{"formula": "rhombohedral KLaS2", "sg": "R-3m, rhombohedral", "case": "under biaxial strain of +3% in the (0001) plane", "xc": "PBEsol+D3(BJ)", "calculated energy gap [eV]": 2.57, "experiment": "KLaS2 (R-3m): band gap 3.82 eV (doped, band edge in photoluminescence excitation)"}